Computed values

formula; symmetry; case; method; remark; result; measured
In₃GaSe₂S₂; R3m, no. 160; (0001) in-plane biaxial strain of -1.5%, no out-of-plane cell relaxation; LDA; -; hole mass (harmonic mean over directions) 0.208 m_e; -
Heusler TiFe2Sn; Fm-3m; -1% biaxial strain in the (001) plane; LAK; -; "energy relative to the unstrained cell 3.995 meV/atom; mean in-plane stress, positive in tension -4.415 GPa"; -
RbKBrI; P4/mmm, no. 123; -; revPBE+D3; -; elastic Debye temperature 128.6 K; -
inverse perovskite Ba3PbO; Pm-3m; -1.6% biaxial strain in the (001) plane; PBE+D3(BJ); -; volume 31.9 Å³/atom; unstrained Ba3PbO (Pm-3m): volume 32.54 Å³/atom (diffraction)
Al₂O₃; R3̄, no. 148; -; HSE06@PBE; -; calculated band gap 7.70 eV; Al2O3 (α, corundum, R-3c): band gap 8.75 eV
HfZrTi₂Si₄; Pm, no. 6; (001) in-plane biaxial strain of +3.6%, no out-of-plane cell relaxation; revTPSS; -; calculated band gap 0.00 eV; -
γ-MoNi₃; -; under +0.75% shear between [010] and [001]; GGA-PBE; -; density of states within about 0.2 eV of the Fermi level 0.786 states/eV per atom; -
ScBi₂FeO₆; R3, no. 146; under +6.75% shear between [112̄0] and [0001]; r2SCAN+rVV10; not the ground state; largest spin moment on one atom 3.840 μB; -
tetragonal perovskite SrRuO₃; I4/mcm, no. 140; under biaxial strain of -1.2% in the (001) plane; GGA-PBE; -; "lattice constant a 5.487 Å; lattice constant c 8.113 Å; density 6.436 g/cm³; mean distance to the nearest neighbour 2.104 Å; shortest distance from Sr to its first shell of neighbours 2.555 Å; longest distance from Sr to its first shell of neighbours 3.086 Å"; unstrained SrRuO3 (orthorhombic, Pnma): density 6.484 g/cm³
HfWO₅; I4mm, no. 107; -; r²SCAN; -; volume 19.2 Å³/atom; -
ZnSiN₂; P3m1, no. 156; under biaxial strain of +3% in the (112̄0) plane; GGA-PBE; -; strain normal to the (11-20) plane -1.550 %; -
CsCl-type VMn; -; -; LDA; -; volume 11.1 Å³/atom; volume 12.19 Å³/atom (diffraction)
HfZr₂TiO₈; Cmm2, no. 35; under biaxial strain of -3% in the (001) plane; PET-OMAD-S+D3(BJ) (machine-learned potential); -; volume 11.4 Å³/atom; -
Fe; I4/mmm; -3.6% biaxial strain in the (110) plane; r²SCAN; -; "density of states within about 0.4 eV of the Fermi level 1.086 states/eV per atom; largest spin moment on one atom 2.432 μB"; unstrained Fe (fcc, Fm-3m): ordered moment 0.7 μB (for Fe, metastable fcc phase)
olivine-type MgMnGeO₄; -; -; PBE+U; -; volume 12.0 Å³/atom; -
CaTa₂O₆; P4₂/mnm, no. 136; -; GGA-PBEsol; -; lowest optical phonon at the zone centre (negative if imaginary) 49.33 cm⁻¹; -
CoFe; Pm3̄m, no. 221; ε_[111] = +1%, uniaxial; GGA-PBEsol; doubtful; mean Fermi velocity 3.328 10⁵ m/s; -
ZrSiC₂; P6₃mc, no. 186; -; optB88-vdW; -; hole mass (harmonic mean over directions) 0.659 m_e; -
ordered Cd₀.₆Zn₀.₄S; I4/mmm, no. 139; -; LDA; -; formation energy -0.64 eV/atom; -
zinc-blende AlAs; F-43m; -; PBE+D3; -; calculated band gap 1.56 eV; band gap 2.2 eV (0 K)
ordered Si₀.₅Ge₀.₅O₂; P2₁, no. 4; -; r²SCAN; doubtful; hole mass (harmonic mean over directions) 3.562 m_e; -
ordered PbS₀.₅Se₀.₅; P2₁/m, no. 11; ε_[001] = -2.4%, uniaxial; MACE-MPA-0 (machine-learned potential); -; "energy relative to the unstrained cell 2.020 meV/atom; uniaxial stress, positive in tension -0.908 GPa"; -
NiWO₄; P2/c, no. 13; in the ferromagnetic phase; GGA-PBE; -; formation energy -1.64 eV/atom; NiWO4 (P2/c): formation enthalpy -270.9 kcal/mol (298 K)
La₂YAl₃O₉; P4/mmm, no. 123; under biaxial strain of -0.75% in the (001) plane; r²SCAN; -; volume 10.5 Å³/atom; -
ordered MoS₀.₂₅Te₁.₇₅; Cm, no. 8; (001) in-plane biaxial strain of +2%, no out-of-plane cell relaxation; rev-vdW-DF2; -; "mean distance to the nearest neighbour 2.655 Å; shortest distance from Te to its first shell of neighbours 2.719 Å; longest distance from Te to its first shell of neighbours 2.761 Å"; -
La₂FeAlO₆; R3̄, no. 148; under biaxial strain of -0.5% in the (0001) plane; GGA-PBEsol; -; "lattice constant a 5.336 Å; lattice constant c 13.04 Å; density 7.071 g/cm³; mean distance to the nearest neighbour 2.003 Å; shortest distance from La to its first shell of neighbours 2.468 Å; longest distance from La to its first shell of neighbours 2.468 Å"; -
WO3; P-421m; -; LDA; -; volume 13.6 Å³/atom; WO3 (P21/c): volume 13.22 Å³/atom (diffraction)
InS; Pnnm, no. 58; -; GGA-PBE; doubtful; lattice constant a 4.881 Å; a = 4.451, b = 10.65, c = 3.946 Å (orthorhombic, single crystal, 275 K, single-crystal X-ray diffraction, on the paper's own axes)
Al4O4TeSe; Cmmm; -; SevenNet-l3i5 (machine-learned potential); without LO-TO splitting; highest zone-center phonon frequency 671 cm-1; -
MgHg₂SeTe₂; P3m1, no. 156; -; revPBE+D3; -; volume 32.3 Å³/atom; -
BN; -; two-dimensional crystal; revPBE+D3(BJ); -; mean electron effective mass 0.89 m_e; -
SnGeSeS₃; P1, no. 1; -; PET-MAD-S 1.6 (machine-learned potential); -; formation energy -0.42 eV/atom; -